{"formula": "beta-GaSe", "sg": "P63/mmc", "case": "-1% biaxial strain in the (10-10) plane", "xc": "DD-RSH-CAM", "computed bandgap [eV]": 2.23, "lab value": "unstrained GaSe (P63/mmc): band gap 2.0 eV"}
{"formula": "SnCs2I3Br", "sg": "I4mm", "xc": "DSH+SOC", "computed bandgap [eV]": 1.41}
{"formula": "BaCO3", "sg": "R3m", "case": "+0.5% (0001) biaxial strain", "xc": "HSEsol", "computed bandgap [eV]": 6.36}
{"formula": "arsenopyrite-type RuSbTe", "xc": "HSE06 hybrid DFT", "computed bandgap [eV]": 1.53, "lab value": "band gap 0.5 eV (thermal gap, from data above 500 K, resistivity vs temperature)"}
{"formula": "SnSTe", "sg": "P2_1/c", "xc": "DD-r²SCANH", "computed bandgap [eV]": 2.01}
{"formula": "Sr2CaSnTe2Se2", "sg": "P2/m", "xc": "HSE06 hybrid DFT", "computed bandgap [eV]": 2.30}
{"formula": "Zn2MgPd9", "sg": "P-3m1", "xc": "r2SCAN meta-GGA", "computed bandgap [eV]": 0.00}
{"formula": "Rh3PtSr2", "sg": "R-3m", "xc": "OFR2", "computed bandgap [eV]": 0.00}
{"formula": "KAuGe2", "sg": "P4/mmm", "xc": "evGW@r²SCAN", "computed bandgap [eV]": 1.58}
{"formula": "Pb6SeSTe4", "sg": "C2/m", "xc": "DFT (PBEsol)", "computed bandgap [eV]": 0.48}
{"formula": "K2H2S", "sg": "I4/mmm", "xc": "DFT-LDA", "computed bandgap [eV]": 3.33}
{"formula": "cubic GaN", "xc": "HSE12s", "computed bandgap [eV]": 3.22, "lab value": "band gap 3.28 eV"}
{"formula": "SnCu2Ca", "sg": "R-3m", "case": "in the unit cell of CaPd2Sn", "xc": "DFT-LDA", "computed bandgap [eV]": 0.00}
{"formula": "PtIrWV", "sg": "Pmmm", "xc": "HSE12", "computed bandgap [eV]": 0.00}
{"formula": "Pt2ScLaMg", "sg": "F222", "xc": "vdW-DF-C09", "computed bandgap [eV]": 0.00}
{"formula": "GaCsNH", "sg": "P3m1", "xc": "r2SCAN meta-GGA", "computed bandgap [eV]": 1.41}
{"formula": "InAlAsSb", "sg": "Pmm2", "case": "-3.6% biaxial strain in the (100) plane, other dimensions held", "xc": "HSE06 hybrid DFT", "computed bandgap [eV]": 1.18}
{"formula": "MgZr2Au", "sg": "P4mm", "case": "on the lattice of MgZr2Rh", "xc": "HSE06 hybrid DFT", "computed bandgap [eV]": 0.00}
{"formula": "GaScN2", "sg": "R-3m", "xc": "DFT (PBEsol)", "computed bandgap [eV]": 1.38}
{"formula": "Ga2In2Se3S", "sg": "Pm", "xc": "HSE06 hybrid DFT", "remark": "doubtful: the cell may not be fully relaxed", "computed bandgap [eV]": 1.26}
{"formula": "MgFr2H4", "sg": "I4/mmm", "xc": "DD-r²SCANH", "computed bandgap [eV]": 4.87}
{"formula": "SnBaF6", "sg": "Fm-3m", "case": "+0.8% (001) biaxial strain", "xc": "PBEsol+D3", "computed bandgap [eV]": 5.38}
{"formula": "PbSiP2", "sg": "I-42d", "case": "in the unit cell of CdSiP2", "xc": "r2SCAN meta-GGA", "computed bandgap [eV]": 0.00}
{"formula": "Al2YScN4", "sg": "P2/m", "xc": "HSE06 hybrid DFT", "computed bandgap [eV]": 1.72}